formula, space group, case, functional, remark, result, lab value
Sn₄GeSi₇, "Cm, no. 8", -, r2SCAN meta-GGA, -, density of states N(E) averaged over approximately EF ± 0.4 eV 0.059 states/eV per atom, -
ZnHfMg, "P4/nmm, no. 129", -, MACE-MPA-0 (machine-learned potential), doubtful: it relaxed to a cell whose proportions differ from the given one's by over 8%, minimum optical phonon frequency ω_min at the Γ point (imaginary modes negative) 76.60 cm⁻¹, -
rubidium triiodide(0 0 1) surface, "Pnma, no. 62", 14.7 Å thick film, mBEEF, doubtful: it includes the strain energy of another functional's geometry, specific surface energy 0.09 J/m2, -
Ca2FeO3Br, P4/nmm, -, BEEF-vdW, not the ground state; doubtful: it includes the strain energy of another functional's geometry, formation energy -2.26 eV per atom, -
AlGa₃PAs₃(112̄0) surface, "P3m1, no. 156", 4.0 Å thick film, r²SCAN+D4, -, computed energy band gap 2.18 eV, -
orthorhombic nickel germanide, "Pnma, no. 62", -, MACE-MPA-0 (machine-learned potential), -, cell volume per atom 13.7 Å^3/atom, volume = 13.40 Å³/atom (diffraction)
Ir₄ZrMg₃, "Im3̄m, no. 229", "neutral iridium antisite on the zirconium site (Ir_{Zr}), calculated in a cell of 32 atoms", vdW-DF-cx, -, density of states N(E) averaged over approximately EF ± 0.4 eV 0.486 states/eV per atom, -
Ru2Co3Ni, P3m1, "(11-20) surface, 6.5 Å film", r2SCAN meta-GGA, -, E_vac − EF 4.42 eV, -
Al₄Cu₃Mn, "P4/mmm, no. 123", "neutral vacant aluminum site (Va_{Al}) (14-fold site), calculated in a cell of 32 atoms", DFT (PBEsol), -, density of states N(E) averaged over approximately EF ± 0.4 eV 0.401 states/eV per atom; DOS spin polarization near EF -17.16 %; total spin magnetic moment of the cell 7.793 μB; maximum local spin moment 2.000 μB, -
ZnPt₆La₂, -, "(0001)-oriented slab, roughly 12 angstroms thick, using the ordered phase's crystallographic axes", DFT (PBEsol), doubtful, E_vac − EF 4.96 eV, -
SnNb₂Hf(1 0 0) surface, "P2₁/m, no. 11", 12.7 Å thick film, SOGGA, -, E_vac − EF 3.84 eV, -
Ni₃Rh(1 0 0) surface, "I4/mmm, no. 139", 3.5 Å thick film, HSEsol, "doubtful: the cells may be in different spin or electronic states, so their differences needn't come from the stated change", density of states N(E) averaged over approximately EF ± 0.2 eV 0.361 states/eV per atom; DOS spin polarization near EF -31.42 %; maximum local spin moment 1.145 μB, -